We ran r²SCAN on Li5Ni6Cu9 in R-3m and found that its magnetic moment per atom is 0.00 μ_B/atom. When Sr2BN2(N3) in C2/m (start: HSE06) is calculated with G0W0 from HSE06, the minimum direct energy gap Eg from HSE06-based G₀W₀ is 4.98 eV and the minimum direct gap minus fundamental gap (G0W0 on HSE06) is 0.24 eV. We ran PBE on Mg2Ir5SiB2 in P4/mbm and found that its volume is 12.9 Å³ per atom. When it is measured, the volume is 12.56 Å³/atom (diffraction). When monoclinic BaCoTe2O6 in No. 4 is calculated with r2SCAN+U, the largest local moment is 2.55 Bohr magnetons, the magnetisation μ0M is 0.00 T and the energy by which FM order is favored over the best competing order is -6 meV per magnetic atom. When monoclinic FeCoSe4 in No. 14 (double counting: fixed, kelvin: 600) is calculated with PBEsol+DMFT at 600 K with a fixed double counting, paramagnetic, the charge gap of the paramagnetic DMFT solution is 0.0 eV, the DMFT mass enhancement is 2.1, the DMFT Sommerfeld coefficient per mole of formula units is 26.0 mJ/(mol K²), the largest long-lived local moment along one axis in paramagnetic DMFT is 0.8 Bohr magnetons and the largest equal-time local moment ⟨m_z²⟩^(1/2) from dynamical mean-field theory (DMFT) is 1.60 Bohr magnetons. When λ-manganese dioxide (compare: structure) is calculated with PBEsol against the same structure, the PBEsol total energy minus that of the lower structure in the attempt's report is 91 meV atom⁻¹. We ran r²SCAN on tetragonal CrLaOTe in No. 129 and found that its largest local moment is 3.82 Bohr magnetons, its magnetisation μ0M is 0.00 T and its energy by which FM order is favored over the best competing order is -440.1 meV per magnetic atom. We ran G0W0 from r2SCAN, before the exciton on perovskite rubidium calcium hydride and found that its calculated G₀W₀ quasiparticle gap (excitonic effects neglected) is 6.22 eV. We ran HSE06 on rhombohedral YKTe2 in No. 166 and found that its calculated band gap Eg is 2.03 eV. When hexagonal Be2Mn in No. 194 (double counting: fixed, kelvin: 600) is calculated with PBEsol+DMFT at 600 K with a fixed double counting, the proportion of states on the magnetic ions at the poorer edge of the DMFT band gap, defined as 0 if the gap is absent or set by a broad band is 0.0 %. When CaYbO2 in R-3m is calculated with PBE0, the volume is 14.2 Å³ per atom. When tetragonal NiMnThSi2 in No. 131 is calculated with r²SCAN, the volume is 16.6 Å³ per atom. When monoclinic Fe2NiF6 in No. 12 is calculated with r2SCAN+U, the magnetic moment per atom is 0.67 μ_B/atom. We ran r²SCAN on cubic TiLi6I8 in No. 225 and found that its ρ is 4.22 g cm⁻³, its ΔE vs. competing phases is 23 meV atom⁻¹ and its cohesive energy per atom is 2.89 eV atom⁻¹. We ran r2SCAN+rVV10 on rhombohedral InMgF3 in No. 148 and found that its ρ is 4.04 g cm⁻³, its ΔE vs. competing phases is 54 meV atom⁻¹ and its cohesive energy per atom is 4.45 eV atom⁻¹. We ran mBJ on trigonal SrGeTeO6 in No. 149 and found that its calculated TB-mBJ direct–fundamental bandgap difference ΔEg is 0.18 eV.